Calculated properties

ZrTa2Al4 (I4/mmm); SG4; volume per atom 17 Å³ per atom
Sc6ZrNb (No. 25); DFT-PBEsol; volume per atom 22 Å³ per atom
pyrochlore yttrium zirconate, under uniaxial strain of +1.2% in the [001] direction; hybrid DFT (HSE06); volume per atom 13 Å³ per atom
MgCd3S3Se (No. 47), biaxially strained by +1.5% in the (100) plane; hybrid DFT (HSE06); volume per atom 21 Å³ per atom
InSbSSe2 (No. 156), under uniaxial strain of -1% in the [11-20] direction; DFT (LDA); volume per atom 24 Å³ per atom
WAs (No. 62); vdW-DF-cx; volume per atom 17 Å³ per atom
CsCl-type VRu, under uniaxial strain of +2.4% in the [111] direction; DFT (LDA); volume per atom 13 Å³ per atom [experimental value: unstrained VRu (Pm-3m): volume 13.50 Å³/atom (diffraction)]
La6TaO12 (R-3); SevenNet-l3i5 (machine-learned potential); volume per atom 16 Å³ per atom
indium(III) antimonide (No. 166); PET-MAD-S 1.6 (machine-learned potential); volume per atom 28 Å³ per atom [experimental value: InSb (F-43m): volume 33.98 Å³/atom (diffraction)]
cesium nitrite (No. 152); DFT (r2SCAN); volume per atom 20 Å³ per atom
C12H16CdN2O8 (No. 12), at 1.5 GPa; r2SCAN+D3(BJ)-ATM; volume per atom 9 Å³ per atom [experimental value: C12H16CdN2O8 (C2/m) at ambient pressure: volume 9.86 Å³/atom (293 K, diffraction)]
Ta3Cr2Mo4 (No. 164), under uniaxial strain of +2.25% in the [1-100] direction; DFT-PBEsol; volume per atom 15 Å³ per atom